DFT results

Formula & Symmetry & measured & Functional & Remark & Volume [Å³ per atom] \\
\hline
Co2PtNi6 & C2/m & - & EAM (force field) & - & 11.2 \\
Te & Pm-3m & Te (P3121): volume = 33.99 Å³/atom (diffraction) & mBEEF & - & 31.1 \\
Ca2Ru2BC & P4mm & - & DFT-r2SCAN & - & 19.8 \\
YCoIr4 & Cmmm & - & MACE-MPA-0 (machine-learned potential) & - & 16.7 \\
beta-Zn2V2O7 & C2/m & volume = 12.71 Å³/atom (diffraction) & PET-OMAD-S (machine-learned potential) & - & 12.0 \\
Pd2CuSn & Fm-3m & - & MACE-MPA-0 (machine-learned potential) & - & 15.8 \\
CdS & R3m & CdS (F-43m): volume = 24.81 Å³/atom (diffraction) & DFT-r2SCAN & - & 25.4 \\
CdZn2Te3 & Imm2 & - & PET-OMat-S (machine-learned potential) & - & 31.7 \\
Sc4Zn6SiGe & Fmm2 & - & DFT-PBEsol & - & 16.5 \\
InBi & P4/nmm & volume = 29.88 Å³/atom (diffraction) & DFT-PBEsol & - & 29.2 \\
MgCdZn4P4 & C2/m & - & DFT-PBEsol & - & 17.4 \\
MgSnFeF6 & C2 & - & DFT-PBEsol & - & 14.0 \\
ordered Sr4Te2.5Se0.5 & C2/m & - & DFT-r2SCAN & - & 40.3 \\
MnFe4Ni & Amm2 & - & DFT-r2SCAN & doubtful & 12.0 \\
Cu2CdI4 & Fmm2 & - & DFT-r2SCAN & - & 33.3 \\
CoAlGe & P4/nmm & - & DFT-PBEsol & - & 13.9 \\
Zr2WTiTe8 & C2/m & - & r2SCAN+rVV10 & - & 28.3 \\
LiBaSr3Bi3O12 & R-3m & - & DFT-HSE06 & - & 14.6 \\
Ag4AlGa3Te8 & Cm & - & PET-OMat-S (machine-learned potential) & - & 32.1 \\
LaIrZn & P-62m & - & PET-OMat-S (machine-learned potential) & - & 21.2 \\
ScRhPtZn & F-43m & - & PET-OMat-S (machine-learned potential) & - & 15.6 \\
MgPd2Ag6 & C2/m & - & PET-MAD-S 1.6 (machine-learned potential) & - & 16.8 \\
Rb2NiH4 & I4/mmm & - & DFT-HSE06 & - & 20.1 \\
BiIn2SbTe6 & Pm & - & rev-vdW-DF2 & - & 32.5 \\